DFT (LDA) gives Sc<sub>6</sub>In<sub>3</sub>P<sub>2</sub>N [C2/m] a mean density of states in a window of roughly ±0.4 eV centred on E<sub>F</sub> of 0.540 states/eV per atom.
DFT (r2SCAN) gives In2Ga3BSb6 [Pmm2] a mean density of states in a window of roughly ±0.4 eV centred on E<sub>F</sub> of 0.069 states/eV per atom.
DFT (LDA) predicts that CuBrCl [P2/m] has a mean density of states in a window of roughly ±0.4 eV centred on E<sub>F</sub> of 0.983 states/eV per atom and a largest on-site spin moment of 0.000 μ_B.
SCAN gives rock-salt SbAl a mean density of states in a window of roughly ±0.4 eV centred on E<sub>F</sub> of 0.476 states/eV per atom.
WC predicts that ZrV5C6 [P4/mmm] has a mean density of states in a window of roughly ±0.4 eV centred on E<sub>F</sub> of 0.554 states/eV per atom.
GFN1-xTB (tight binding) predicts that ordered Ge<sub>0.5</sub>Si<sub>5.5</sub>C [R3m] has a mean density of states in a window of roughly ±0.4 eV centred on E<sub>F</sub> of 0.122 states/eV per atom.
hybrid DFT (HSE06) predicts that Sr<sub>2</sub>GeTe<sub>5</sub> [Cm] has a mean density of states in a window of roughly ±0.4 eV centred on E<sub>F</sub> of 0.106 states/eV per atom.
SCAN predicts that CuAl2-type Fe<sub>2</sub>B has a mean density of states in a window of roughly ±0.4 eV centred on E<sub>F</sub> of 0.469 states/eV per atom, a near-E<sub>F</sub> spin polarization of -44.66 % and a largest on-site spin moment of 2.428 μ_B. When Fe2B (I4/mcm) is measured, the ordered moment is 1.9 μB (tetragonal CuAl2-type, for Fe).
r2SCAN+rVV10 gives Hf<sub>3</sub>Au<sub>6</sub>Zn<sub>2</sub>Ga [Immm] (using the Hf<sub>3</sub>Rh<sub>6</sub>Zn<sub>2</sub>Ga cell parameters) a mean density of states in a window of roughly ±0.4 eV centred on E<sub>F</sub> of 0.266 states/eV per atom.
TM gives NbW<sub>3</sub> [P4/mmm] a mean density of states in a window of roughly ±0.4 eV centred on E<sub>F</sub> of 0.403 states/eV per atom.
optB88-vdW predicts that AgInSb [Ima2] (remark: doubtful: the k-mesh, or the interpolation on it, may be too coarse) has a mean density of states in a window of roughly ±0.4 eV centred on E<sub>F</sub> of 0.402 states/eV per atom.
DFT (r2SCAN) predicts that Y<sub>6</sub>P<sub>3</sub>Te<sub>2</sub>S [C2/m] has a mean density of states in a window of roughly ±0.4 eV centred on E<sub>F</sub> of 0.333 states/eV per atom, a highest Γ-point phonon frequency of the simulation cell of 319.2 cm⁻¹ and an alloy formation enthalpy from the R-3m parent compounds Y<sub>2</sub>PTe and Y<sub>2</sub>PS of 31.70 meV per atom.
HISS predicts that Mg4Co3PtSb4 [P-43m] has a mean density of states in a window of roughly ±0.4 eV centred on E<sub>F</sub> of 0.482 states/eV per atom, a highest Γ-point phonon frequency of the simulation cell of 303.5 cm⁻¹ and an alloy formation enthalpy from the F-43m parent compounds MgCoSb and MgPtSb of 0.356 meV per atom.
DFT (r2SCAN) predicts that La<sub>2</sub>Se [Cmc2<sub>1</sub>] has a mean density of states in a window of roughly ±0.4 eV centred on E<sub>F</sub> of 1.310 states/eV per atom.
DFT (PBEsol) predicts that Sc<sub>3</sub>AsS<sub>2</sub> [C2/m] has a mean density of states in a window of roughly ±0.4 eV centred on E<sub>F</sub> of 0.425 states/eV per atom.
DFT (PBEsol) gives Zr3PdPt2Zn3In3 [Imm2] (at 20 GPa) a mean density of states in a window of roughly ±0.4 eV centred on E<sub>F</sub> of 0.341 states/eV per atom.
DFT (LDA) predicts that Ti8Mo2NiPd [I4/mmm] has a mean density of states in a window of roughly ±0.4 eV centred on E<sub>F</sub> of 1.348 states/eV per atom.
TM predicts that CaMo2O5 [P21/m] has a mean density of states in a window of roughly ±0.4 eV centred on E<sub>F</sub> of 0.422 states/eV per atom.
HISS predicts that Ta<sub>2</sub>Nb<sub>2</sub>Au [C2/m] has a mean density of states in a window of roughly ±0.4 eV centred on E<sub>F</sub> of 0.653 states/eV per atom and a highest Γ-point phonon frequency of the simulation cell of 241.4 cm⁻¹.
r2SCAN+SOC predicts that InGa<sub>2</sub>Te<sub>2</sub> [Cm] has a mean density of states in a window of roughly ±0.4 eV centred on E<sub>F</sub> of 0.306 states/eV per atom.
DFT (r2SCAN) gives PtGe [Imm2] a mean density of states in a window of roughly ±0.4 eV centred on E<sub>F</sub> of 0.418 states/eV per atom and a highest Γ-point phonon frequency of the simulation cell of 271.1 cm⁻¹.
vdW-DF-cx gives TiSn3S6Te2 [P3m1] (-3% uniaxial strain along [11-20]) a mean density of states in a window of roughly ±0.4 eV centred on E<sub>F</sub> of 0.315 states/eV per atom.
hybrid DFT (HSE06) predicts that Pb<sub>3</sub>SiGe<sub>8</sub> [P1] has a mean density of states in a window of roughly ±0.4 eV centred on E<sub>F</sub> of 0.049 states/eV per atom and an alloy formation enthalpy from the Imm2 parent compounds PbGe<sub>2</sub> and SiGe<sub>2</sub> of 21.93 meV per atom.
vdW-DF-C09 predicts that TaAu4 [C2/m] has a mean density of states in a window of roughly ±0.4 eV centred on E<sub>F</sub> of 0.649 states/eV per atom.